Task: estimate the r²SCAN result for Ag2CuTaTe4 (P-42m).
Answer: high-frequency dielectric constant ε∞ (r2SCAN) 6.99

Q: What does r²SCAN give for NiCd (Cmcm)?
A: The formation energy per atom is 0.12 eV/atom.

Task: estimate the r2SCAN+D4 result for the Bi1 Te3 (170) surface (Cmcm) (remark: perhaps lowered by a distortion).
Answer: E_surf 0.22 J/m2

Q: What does a search for hops corrected in HSE06 (with a learned potential, which alone relaxed some or all structures) give for tetragonal BaO2 (I4/mmm) (ion: Cu, by: interstitial, directions: 1)?
A: The HSE06 diffusion barrier for interstitial copper along the most favourable path is 0.19 eV.

Q: What does r²SCAN give for Ra4TiO6 (I4/mmm)?
A: The bulk modulus B0 is 83 GPa.

Q: What does r²SCAN give for Fe3GaC (R-3m)?
A: The largest site-resolved magnetic moment is 2.29 Bohr magnetons, the μ0M is 0.00 T, the Fermi-level spin polarization magnitude is 0.00 % and the lowest energy among non-FM spin configurations, referenced to FM is -117 meV per magnetic atom.

Task: estimate the r2SCAN+U+rVV10 result for Mn2O2(TeO3) (P-1).
Answer: magnetic moment 0.00 μ_B/atom

Q: What does r²SCAN give for the Ba1 Sc2 Te4 (131) surface (Cmcm)?
A: The E_surf is 0.38 J/m2.

Task: estimate the r2SCAN+rVV10, without spin-orbit coupling, at 300 K result for Ga1 Li1 Se2 (P41212).
Answer: electron density-of-states effective mass 0.39 m_e and hole DOS mass 2.11 m_e

Q: What does r2SCAN+U give for Ba3 Fe1 Mo2 O12 (C2/c) (element: O)?
A: The E_f(V_O) at the surface is 0.50 eV.

Task: estimate the HSE result for Na2ZnGeS4 (Pc).
Answer: calculated smallest valence-to-conduction band separation at the same k-point 3.72 eV and calculated SOC-corrected band gap 3.71 eV

Task: estimate the r²SCAN result for K2 O6 Pa1 Sb1 (Fm-3m).
Answer: average volume per atom 14.4 Å³/atom

Task: estimate the G0W0 from r2SCAN (with r2SCAN's spin-orbit coupling added) result for As1 Be1 P1 Sn1 (Cc).
Answer: calculated Eg^dir (G0W0+SOC) 1.66 eV and calculated energy difference between the lowest direct and fundamental quasiparticle gaps (G₀W₀ including spin–orbit coupling) 0.12 eV

Q: What does r2SCAN+rVV10 give for Ca1 Se2 Sn1 (Imma)?
A: The bulk modulus B0 is 54 GPa.

Q: What does r²SCAN give for the Hf3 N1 Si3 Ta2 (11-22) surface (P63/mcm)?
A: The work function is 3.93 eV.

Q: What does r²SCAN give for Cu3 Ir2 Sc1 Sn5 Zr4 (C2)?
A: The magnetic moment is 0.00 μ_B/atom.

Q: What does r2SCAN+rVV10 give for the Gd1 In13 Se21 (0001) surface (R3)?
A: The E_surf is 0.20 J/m2.

Task: estimate the r²SCAN result for MgSc2SnO6 (R-3).
Answer: ρ 4.57 g/cc, signed distance to the hull of all other phases (positive above) 110 meV per atom and E_coh 5.98 eV/atom

Q: What does a hybrid's calculation of manganese's light (HSE06 ΔSCF on r2SCAN+U's structure, scaled to measurement) give for ordered Mg0.5Zn0.5I2 (Pnma) (ion: Mn2+)?
A: The emission energy Eem of Mn²⁺ is 1.88 eV.

Q: What does r2SCAN+rVV10 give for the (010) surface of Bi3AsO6 (P-1) (against: water)?
A: The ionization energy (IE) calculated with a semilocal XC functional is 6.02 eV and the semilocal EA is 3.31 eV.

Task: estimate the HSE result for BaAl2HfO6 (C2/c).
Answer: calculated energy gap 6.42 eV

Q: What does GGA-PBEsol give for Bi2 O7 Si2 (C2/m)?
A: The magnetic moment is 0.00 μ_B/atom.

Task: estimate the r²SCAN result for Hf4 N9 Ti2 Zr2 (Immm).
Answer: average volume per atom 11.8 Å³/atom

Q: What does r2SCAN+U give for Ba6 Mg2 Mn1 Mo2 O18 Zr1 (I4/mmm)?
A: The formation energy per atom is -2.93 eV/atom.